DFT results

According to DFT-r2SCAN, Ag2 Hf1 Te4 Zn1 (I-4, tetragonal) has a computed smallest valence-to-conduction band gap at the same k-point of 1.566 eV.

According to RS-DDH, Br1 Ca2 N1 (R3m, rhombohedral) has a computed smallest valence-to-conduction band gap at the same k-point of 3.985 eV.

According to vdW-DF-cx, SeO2 (P42/mbc) (-1% biaxial strain in the (001) plane) has a computed smallest valence-to-conduction band gap at the same k-point of 3.866 eV.

According to DFT-PBEsol, Al3 B2 P5 (Imm2, orthorhombic) has a computed smallest valence-to-conduction band gap at the same k-point of 0.309 eV.

According to HISS+SOC, Au1 La2 Li1 O2 Te2 (P-4m2, tetragonal) has a computed smallest valence-to-conduction band gap at the same k-point of 2.300 eV.

At the DD-r2SCANH level, CrVO4-type AlPO4 shows a computed smallest valence-to-conduction band gap at the same k-point of 9.726 eV.

According to evGW0@r2SCAN, Nb1 Rb3 Se1 Te3 (R3m, rhombohedral) has a computed smallest valence-to-conduction band gap at the same k-point of 2.914 eV.

In the lab, unstrained Bi1 F1 O1 (P4/nmm) shows a band gap of 3.64 eV. At the DFT-HSE06 level, Bi1 F1 O1 (R-3m, rhombohedral) (with the lattice vectors of ErOF) shows a computed smallest valence-to-conduction band gap at the same k-point of 4.458 eV.

At the PBEsol+D3 level, Bi1 Li3 S4 (I-42m, tetragonal) shows a computed smallest valence-to-conduction band gap at the same k-point of 1.125 eV.

According to LAK, Bi1 Te2 (C2/m, monoclinic) has a computed smallest valence-to-conduction band gap at the same k-point of 0.615 eV.

According to DFT-HSE06, Pb2 S2 Se1 Sn1 (C2/c, monoclinic) has a computed smallest valence-to-conduction band gap at the same k-point of 0.396 eV.

According to DFT-HSE06, ordered K0.5Na0.5MgP (P4mm, tetragonal) has a computed smallest valence-to-conduction band gap at the same k-point of 2.270 eV.

According to DFT-r2SCAN, Cu3TaS2Te2 (Cmm2) (+1.5% uniaxial strain along [010]) has a computed smallest valence-to-conduction band gap at the same k-point of 1.903 eV.

At the GW (G0W0 from r2SCAN) level, Be1 Cd1 S4 Zn2 (P-42m, tetragonal) shows a computed smallest valence-to-conduction band gap at the same k-point of 3.592 eV.

Measurements on unstrained AgAlSe2 (I-42d) find a band gap of 2.55 eV. According to HLE16, chalcopyrite AgAlSe2 (under uniaxial strain of +2% in the [001] direction) has a computed smallest valence-to-conduction band gap at the same k-point of 2.473 eV.

At the DFT-HSE06 level, B2 N5 Sc3 (R3m, rhombohedral) shows a computed smallest valence-to-conduction band gap at the same k-point of 3.510 eV.